Calculations on ScInO₃ (R3m) with LAK yield a volume per atom of 13.2 Å³ per atom.
With SevenNet-0 (machine-learned potential), we obtain for HoAs2O4Cl (P4/mmm) a volume per atom of 15.0 Å³ per atom.
With PET-OMat-S (machine-learned potential), we obtain for BiHfMg (P4/nmm) a volume per atom of 24.5 Å³ per atom.
Calculations on GaZnAg₆ (P6̄m2) (pressurized to 3 GPa) with GGA-PBEsol yield a volume per atom of 15.7 Å³ per atom.
With SevenNet-l3i5 (machine-learned potential), we obtain for Ru₂PbS₆ (P3̄1m) a volume per atom of 19.3 Å³ per atom.
Calculations on silver vanadium trioxide (AgVO₃) (R3̄) with PET-OMat-S (machine-learned potential) yield a volume per atom of 12.5 Å³ per atom. Experiment gives AgVO3 (C2/c) a volume of 14.08 Å³/atom (diffraction).
With r²SCAN, we obtain for Al₄FeMnMo₆C₄ (Cm) (under uniaxial strain of +2.4% in the [010] direction) a volume per atom of 12.8 Å³ per atom.
With r²SCAN, we obtain for Al₄Ni₂CoTi (P4/mmm) a volume per atom of 12.7 Å³ per atom.
Calculations on ordered AlP₀.₂Sb₀.₈ (R3m) ((0001) in-plane biaxial strain of +1.5%) with r²SCAN yield a volume per atom of 28.3 Å³ per atom.
With r2SCAN+rVV10+SOC, we obtain for PdCaSi₂Ge (I4mm) a volume per atom of 18.2 Å³ per atom.
With GGA-PBEsol, we obtain for Pb3SeTe2 (Pmmn) a volume per atom of 31.8 Å³ per atom.
With r²SCAN, we obtain for Ru₃Ba₂O₈ (C2/m) ((001) in-plane biaxial strain of -1.2%) a volume per atom of 14.6 Å³ per atom.
Calculations on 3R-copper indium oxide with HSE06 yield a volume per atom of 13.7 Å³ per atom. Experimentally, it has a volume of 13.60 Å³/atom (diffraction).
With LDA, we obtain for Ru2AgCu5 (P3m1) (+3% uniaxial strain along [0001]) a volume per atom of 12.6 Å³ per atom.
Calculations on La5SbBi4 (I4/m) (-2% uniaxial strain along [001]) with PET-MAD-S 1.6 (machine-learned potential) yield a volume per atom of 35.9 Å³ per atom.
With PET-OMat-S (machine-learned potential), we obtain for Cd2Pb2SSe2Te (Amm2) a volume per atom of 33.4 Å³ per atom.
With GGA-PBEsol, we obtain for Zn₂Co₃B₂ (Cmmm) (ferromagnetic (001) sheets with alternating magnetization) a volume per atom of 9.5 Å³ per atom.
Calculations on AgPtCa₄ (C2/c) ((001) in-plane biaxial strain of +0.8%) with GGA-PBEsol yield a volume per atom of 29.2 Å³ per atom.
Calculations on CoRu₃WTi₃ (P4mm) with HSE06 yield a volume per atom of 14.1 Å³ per atom.
With HSE06, we obtain for Cu2CdSiS4 (Pmn21) (at 5 GPa) a volume per atom of 18.3 Å³ per atom. In the lab, Cu2CdSiS4 (Pmn21) at ambient pressure shows a volume of 19.24 Å³/atom (diffraction).
With GGA-PBEsol, we obtain for PdRuHf₂P₂ (P4̄m2) a volume per atom of 17.3 Å³ per atom.
Calculations on carbon ditelluride (CTe₂) (P4₂/mnm) with HSE06+D3 yield a volume per atom of 40.4 Å³ per atom.
Calculations on ordered Ta₀.₅Nb₀.₅Pd₂ (Cmmm) ((001) in-plane biaxial strain of -1%) with GGA-PBEsol yield a volume per atom of 15.3 Å³ per atom.
Calculations on ZnLaSi₂ (P2₁/m) with PET-OMat-S (machine-learned potential) yield a volume per atom of 20.1 Å³ per atom.